{"compound": "ordered Hf0.5Ti0.5S2", "space_group": "No. 164", "method": "HSEsol", "theoretical lowest direct bandgap [eV]": 1.098}
{"compound": "SrAl2SnO6", "space_group": "No. 155", "method": "HSE06@PBE", "theoretical lowest direct bandgap [eV]": 2.100}
{"compound": "Zn8S2Se3Te3", "space_group": "Pm", "method": "GGA-PBEsol", "theoretical lowest direct bandgap [eV]": 0.299}
{"compound": "ZrPtS4", "system": "freestanding sheet, uniaxial ΔL/L0 = -1% along the in-plane direction orthogonal to a shortest lattice vector", "method": "HSE06@PBE", "theoretical lowest direct bandgap [eV]": 1.952}
{"compound": "BaSrNF", "space_group": "R3m", "method": "PBE+SOC", "theoretical lowest direct bandgap [eV]": 1.700}
{"compound": "RbPbI2Br", "space_group": "No. 47", "system": "at 3 GPa", "method": "optB88-vdW", "theoretical lowest direct bandgap [eV]": 2.121}
{"compound": "fluorite titanium dioxide", "space_group": "No. 225", "measured": "TiO2 (anatase, I41/amd): smallest direct gap = 3.98 eV (experiment quoted from earlier work)", "method": "PBE+U", "theoretical lowest direct bandgap [eV]": 2.308}
{"compound": "6H-zinc sulfide", "measured": "band gap = 3.84 eV (6H)", "method": "HSE06@PBE", "theoretical lowest direct bandgap [eV]": 3.198}
{"compound": "CSi5N8", "space_group": "No. 82", "method": "GLLB-SC", "theoretical lowest direct bandgap [eV]": 4.526}
{"compound": "BiSbSe2Te", "system": "sheet", "method": "HSE", "theoretical lowest direct bandgap [eV]": 1.655}
{"compound": "cubic perovskite barium zirconate", "system": "uniaxial strain ε = +2.25% along [001]", "measured": "unstrained BaZrO3 (cubic perovskite, Pm-3m): smallest direct gap = 5.3 eV (Gamma-Gamma)", "method": "GW (G0W0 from PBEsol)", "theoretical lowest direct bandgap [eV]": 4.903}
{"compound": "Sc2InGaO6", "space_group": "P-6m2", "method": "GW (G0W0 from PBEsol)", "theoretical lowest direct bandgap [eV]": 4.111}
{"compound": "Zn8S7Se", "space_group": "P3m1", "system": "+1% uniaxial strain along [0001]", "method": "DFT-LDA", "theoretical lowest direct bandgap [eV]": 1.514}
{"compound": "Na2HCl", "space_group": "No. 166", "system": "biaxial ε∥ = -2.4%, (0001) plane", "method": "GGA-PBE", "theoretical lowest direct bandgap [eV]": 4.288}
{"compound": "Hf2ZrSnO8", "space_group": "I-42m", "method": "r²SCAN", "theoretical lowest direct bandgap [eV]": 4.514}
{"compound": "ordered Ti0.75Zr0.25O2", "space_group": "No. 115", "method": "GGA-PBE", "theoretical lowest direct bandgap [eV]": 2.369}